Simulation summary

Formula  Space group  Functional  Remark  Result  measured
monoclinic ZrO2  P21/c  revPBE+D3  -  unit cell dimension a 5.129 Å; lattice parameter b 5.249 Å; c-axis length 5.290 Å; β angle 99.15 °  a = 5.147, b = 5.204, c = 5.313 Å (X-ray powder diffraction, on the paper's own axes)
titanite-type CaO$_5$Si$_2$  No. 15  r2SCAN  -  unit cell dimension a 6.354 Å; lattice parameter b 8.391 Å; c-axis length 6.560 Å  a = 6.342 Å (single crystal, single-crystal X-ray diffraction at room pressure, on the paper's own axes)
CsGdTe$_3$Zn  No. 63  HSEsol  -  unit cell dimension a 4.405 Å; lattice parameter b 16.752 Å; c-axis length 11.676 Å  a = 4.416, b = 16.715, c = 11.699 Å (153 K, diffraction, on the paper's own axes)
V5Si3  I4/mcm  HSE06+D3  -  cell volume per atom 12.0 Å³ per atom  volume = 13.21 Å³/atom (diffraction)
niobium(V) fluoride  No. 12  rVV10  -  theoretical smallest direct gap 4.79 eV  -
ilmenite ferrous titanate  -  PBEsol  -  cell volume per atom 10.1 Å³ per atom  volume = 10.53 Å³/atom (diffraction)
zincblende gallium(III) arsenide  No. 216  PBEsol  -  polycrystalline shear modulus G 43.2 GPa; Young's modulus (isotropic average) 107 GPa; ν (polycrystalline) 0.242; second-order elastic constant C$_{11}$ 109 GPa; second-order elastic constant C$_{12}$ 49.3 GPa; second-order elastic constant C$_{13}$ 49.3 GPa  shear modulus = 47 GPa (polycrystal, 298 K), Young's modulus = 117 GPa, Poisson's ratio = 0.24, C11 = 119 GPa (cubic, 298 K), C12 = 53.8 GPa (zinc blende, 300 K)
magnesite (MgCO3)  R-3c  PBE+D3  -  second-order elastic constant C$_{33}$ 148 GPa; second-order elastic constant C$_{44}$ 54.3 GPa; second-order elastic constant C$_{66}$ 89.0 GPa  C33 = 157 GPa (Brillouin scattering), C44 = 54.8 GPa (ultrasonic), C66 = 93 GPa (Brillouin scattering)
face-centered cubic gold  -  LAK  -  unit cell dimension a 4.254 Å  a = 4.08 Å (fcc)
Li$_2$Se$_4$SnZn  No. 7  SCAN  -  E$_{form}$ -0.90 eV atom⁻¹  -
ordered Ba$_{0.6}$Sr$_{0.4}$TiO$_3$  No. 12  B3LYP  -  unit cell dimension a 16.886 Å; lattice parameter b 5.634 Å; c-axis length 6.901 Å; β angle 105.80 °  -
orthorhombic lanthanum gallium oxide  No. 62  r2SCAN+D3, under hydrostatic pressure  -  bulk modulus B 183 GPa  bulk modulus = 165 GPa (second-order Birch-Murnaghan fit to published V-P data)
K2CrO4  Pnma  SCAN  without LO-TO splitting  highest-frequency Γ mode without LO–TO splitting 982 1/cm  -
HfMo2  Fd-3m  PBEsol  -  E$_{form}$ -0.16 eV atom⁻¹  formation enthalpy = -19.2 kJ/mol (powder, high-temperature direct synthesis calorimetry)
C40 tantalum disilicide  -  PBEsol  -  E$_{form}$ -0.58 eV atom⁻¹  formation enthalpy = -116 kJ/mol (298 K)
YMnO3  P63cm  PBE0  -  unit cell dimension a 6.124 Å; c-axis length 11.385 Å  a = 6.154, c = 11.453 Å (200 K, diffraction)